compound & symmetry & system & theory & remark & maximum zone-center phonon frequency (no LO-TO splitting) [cm-1] & experimental value \\
\hline
Cd3ZnSe4 & Amm2 & - & DFT-PBEsol & without LO-TO splitting & 195 & - \\
Ti$_2$Ta$_3$CN$_4$ & P3m1, trigonal & - & SevenNet-l3i5 (machine-learned potential) & without LO-TO splitting & 677 & - \\
CdZnMg$_2$Te$_4$ & I$\bar{4}$, tetragonal & - & MACE-MPA-0 (machine-learned potential) & without LO-TO splitting & 238 & - \\
Rh$_3$Ti$_2$Mg & P4/mmm, tetragonal & - & DFT-PBEsol & without LO-TO splitting & 334 & - \\
Nb2Pt3 & I4/mmm & - & DFT-PBEsol & without LO-TO splitting & 223 & - \\
Ti4Pt4In2BiSb & I-4 & - & DFT-PBEsol & without LO-TO splitting & 258 & - \\
A15 V3Sn & Pm-3n & +1% biaxial strain in the (001) plane, other dimensions held & DFT-PBEsol & without LO-TO splitting & 256 & - \\
AuNi$_2$La$_3$ & P4/mmm, tetragonal & - & hybrid DFT (HSE06) & without LO-TO splitting & 114 & - \\
Pb$_3$ZrLa$_4$O$_4$ & I4mm, tetragonal & - & DFT-PBEsol & without LO-TO splitting & 503 & - \\
Au$_2$ScSi$_2$ & I4/mmm, tetragonal & - & DFT (r2SCAN) & without LO-TO splitting & 531 & - \\
Cu$_4$As & I4/m, tetragonal & +2.4% [110] uniaxial strain, lateral dimensions fixed & DFT (r2SCAN) & without LO-TO splitting & 196 & - \\
NbFeSb & F-43m & -3% biaxial strain in the (001) plane & DFT-PBEsol & without LO-TO splitting & 292 & - \\
mercuric silicofluoride (HgSiF$_6$) & R$\bar{3}$, rhombohedral & - & PET-MAD-S 1.6 (machine-learned potential) & without LO-TO splitting & 684 & - \\
NiNb$_4$ & C2/m, monoclinic & in the unit cell of Nb$_4$Pd & DFT-PBEsol & without LO-TO splitting & 211 & - \\
CeSnO4 & P4/mmm & -4.5% biaxial strain in the (001) plane & DFT (r2SCAN) & without LO-TO splitting & 647 & - \\
AlBNP & Pmm2, orthorhombic & (010) plane strained biaxially by -2% & hybrid DFT (HSE06) & without LO-TO splitting & 855 & - \\
thortveitite-type scandium digermanate & C2/m, monoclinic & (100) plane strained biaxially by +1.5% & rigid-ion Morse (force field) & without LO-TO splitting & 1040 & - \\
V2C & P-31m & - & hybrid DFT (HSE06) & without LO-TO splitting & 724 & - \\
WHf$_2$Se$_4$Te$_2$ & P3m1, trigonal & - & r2SCAN+rVV10 & without LO-TO splitting & 236 & - \\
GaKGe & P6$_3$/mmc, hexagonal & in the unit cell of KGaSi & DFT (r2SCAN) & without LO-TO splitting & 297 & - \\
spinel zinc gallium oxide & Fd$\bar{3}$m, cubic & -1.5% [111] uniaxial strain, lateral dimensions fixed & DFT (r2SCAN) & without LO-TO splitting & 724 & unstrained ZnGa2O4 (Fd-3m): highest zone-centre phonon = 706 cm⁻¹ (powder, Raman) \\
Zn2SeTe & P3m1 & at 2 GPa & DFT (r2SCAN) & without LO-TO splitting & 241 & - \\
InAlWO6 & P-31c, trigonal & (0001) biaxial strain, ε = +2% & DFT (r2SCAN) & without LO-TO splitting & 808 & - \\
InGa4Sb5 & R3m & +2.4% biaxial strain in the (0001) plane, other dimensions held & DFT (r2SCAN) & without LO-TO splitting & 210 & - \\
ordered InAs$_{0.2}$Sb$_{0.8}$ & Cm, monoclinic & - & DFT-PBEsol & without LO-TO splitting & 204 & - \\
Na$_2$GeMoN$_4$ & I$\bar{4}$, tetragonal & uniaxially strained by +1.6% along [001] & DFT-PBEsol & without LO-TO splitting & 957 & - \\
NiPtW & I4mm, tetragonal & - & MACE-MPA-0 (machine-learned potential) & without LO-TO splitting & 214 & - \\
BaInFeF6 & #156 & - & DFT-PBEsol & without LO-TO splitting & 483 & - \\
LaAuZnGa2 & I-4m2 & - & DFT (r2SCAN) & without LO-TO splitting & 219 & - \\
RuTi$_5$ & Cmmm, orthorhombic & uniaxially strained by +2% along [100] & DFT-PBEsol & without LO-TO splitting & 257 & - \\
Mo$_2$ZrWS$_8$ & P$\bar{6}$m2, hexagonal & - & HSE06+D3(BJ) & without LO-TO splitting & 487 & - \\
Ga$_2$Ni$_2$ScLa & P$\bar{3}$m1, trigonal & - & hybrid DFT (HSE06) & without LO-TO splitting & 251 & - \\